Computed values

the monoclinic CdSnSbP(110) surface (space group Cc) (top layer half a plane of Sb, then Cd, from the bulk band edges) was studied in r²SCAN+rVV10, where its IP equals 4.67 eV.
the defect chalcopyrite CdGa2Se4(112) surface (space group I-4) (top layer 1.5 Se (out of 2 Se), then CdGa2, from the bulk band edges) was studied in r²SCAN+rVV10, where its IP equals 6.53 eV.
the rhombohedral ordered Ba0.8Ca0.2S(10-14) surface (space group R-3m) (top layer half a plane of CaS, then Ba, from the bulk band edges) was studied in DFT-HSE06, where its IP equals 4.97 eV.
When SrSnO3 (Pnma) is measured, the ionisation energy is 8.024 eV (film, 11 nm, in situ UPS). the orthorhombic SrSnO3(100) surface (space group Pnma) (top layer O, then SrSnO, from the bulk band edges) was studied in DFT-HSE06, where its IP equals 7.58 eV.
Within DFT-r2SCAN, the (310) facet of tetragonal K3O(NO2) (space group I4cm) (top layer O, then half a plane of N, O, K, K and K2O2, from the bulk band edges) is found to have an IP of 2.49 eV.
Within DFT-HSE06, the (101) surface of In6S7 (space group P21/m) (ending in half a plane of In over S, from the bulk band edges) is found to have an IP of 5.21 eV.
the orthorhombic CuAlTeS(011) surface (space group I212121) (top layer Cu, then Te, from the bulk band edges) was studied in DFT-HSE06, where its IP equals 5.53 eV.
Within DFT-HSE06, the (100) facet of orthorhombic Na2UO2(BO3) (space group Cmcm) (top layer Na (out of NaO), then O (out of NaO) and UO3B, from the bulk band edges) is found to have an IP of 2.79 eV.
the cubic ordered CdTe0.75Se0.25(110) surface (space group P-43m) (top layer Cd, then 2 Te, from the bulk band edges) was studied in DFT-HSE06, where its IP equals 5.87 eV.
The (101) surface of Cd2SnSiP4 (space group I-4) (ending in half a plane of P over Cd, P and Sn, from the bulk band edges) was studied in DFT-r2SCAN, where its IP equals 5.01 eV.
Within DFT-HSE06, the PbCl2-type BaBrCl(001) surface (space group Pnma) (top layer Cl, then Ba, from the bulk band edges) is found to have an IP of 6.93 eV.
Within DFT-HSE06, the (010) surface of Na2Mn(NH2)4 (space group P21/c) (ending in half a plane of H over H, H, N, H, N, Na, H, Mn, N, NaH, H, N, H, H, N, H, NaH, N, Mn, H, Na, N, H, N, H, H, 2 H and H, from the bulk band edges) is found to have an IP of 4.32 eV.
Within DFT-HSE06, the (101) facet of β-VO(SO4) (space group Pnma) (top layer O, then V, from the bulk band edges) is found to have an IP of 8.99 eV.
The (111) surface of Sr3PdIrO6 (space group C2/c) (ending in Sr over Sr and 2 O, from the bulk band edges) was studied in DFT-r2SCAN, where its IP equals 2.29 eV.
the monoclinic NbS4(11-1) surface (space group C2/c) (top layer 3 S, then S, from the bulk band edges) was studied in DFT-HSE06, where its IP equals 5.14 eV.
Within DFT-HSE06, the cubic HgF2(331) surface (space group Fm-3m) (top layer F, then Hg, from the bulk band edges) is found to have an IP of 8.84 eV.
Within DFT-HSE06, the (010) surface of MgTa2S4 (space group Imm2) (ending in half a plane of Mg over 2 S, from the bulk band edges) is found to have an IP of 3.98 eV.
the monoclinic YScGeO5(11-2) surface (space group C2/c) (top layer O, then O and O, from the bulk band edges) was studied in DFT-HSE06, where its IP equals 7.55 eV.
the hexagonal MoN2(10-12) surface (space group P63/mmc) (top layer MoN2, then MoN2, from the bulk band edges) was studied in DFT-r2SCAN, where its IP equals 5.03 eV.
Within DFT-r2SCAN, the delafossite YbAgO2(0001) surface (top layer half a plane of Ag, then O, from the bulk band edges) is found to have an IP of 4.01 eV.
Within r²SCAN+rVV10, the monoclinic Cs4PbO3(001) surface (space group P21) (top layer Cs, then 2 Cs, from the bulk band edges) (remark: The ionisation energy lies outside the usual range, so it may be wrong) is found to have an IP of 1.69 eV.
Within r²SCAN+U, the monoclinic NiSiO3(100) surface (space group C2/c) (top layer half a plane of Ni, then 2 O, from the bulk band edges) is found to have an IP of 5.70 eV.
the orthorhombic NaNb3O8(011) surface (space group Ibam) (top layer O, then O and 2 O, from the bulk band edges) was studied in DFT-r2SCAN, where its IP equals 7.67 eV.
The (001) surface of Sr2ZnN2 (space group I4/mmm) (ending in Sr over N, from the bulk band edges) was studied in DFT-HSE06 (remark: The ionisation energy lies outside the usual range, so it may be wrong), where its IP equals 2.13 eV.
Within r²SCAN+rVV10, the triclinic Bi2AlSe2BrCl4(010) surface (space group P-1) (top layer Cl, then half a plane of Br and Bi, from the bulk band edges) is found to have an IP of 6.62 eV.
The (210) surface of cubic perovskite CsCdF3 (space group Pm-3m) (ending in F (out of CsF) over CdF (out of CdF2) and CsF, from the bulk band edges) was studied in DFT-HSE06, where its IP equals 8.74 eV.
the orthorhombic Cu3AsS4(110) surface (top layer CuS, then CuS and CuS, from the bulk band edges) was studied in DFT-HSE06, where its IP equals 5.41 eV.
Within r²SCAN+rVV10, the (001) surface of SrYAgTe3 (space group Cmcm) (ending in half a plane of SrAgTe over Te, from the bulk band edges) is found to have an IP of 4.87 eV.
Within DFT-r2SCAN, the trigonal ordered Mg0.125Zn0.875O(10-10) surface (space group P3m1) (top layer Zn2O2, then Zn2O2 and MgZnO2, from the bulk band edges) is found to have an IP of 6.24 eV.
the orthorhombic Sm(SeO3)Cl(101) surface (space group Pnma) (top layer O, then Se, from the bulk band edges) was studied in DFT-HSE06 (remark: 4f levels left out), where its IP equals 8.49 eV.
the monoclinic MgRuO4(110) surface (space group P2/c) (top layer 4 O, then Mg2Ru2, from the bulk band edges) was studied in DFT-r2SCAN, where its IP equals 6.08 eV.
Within DFT-HSE06, the monoclinic Cs3AlO3(010) surface (space group P21/c) (top layer Cs, then Cs and O, from the bulk band edges) is found to have an IP of 3.05 eV.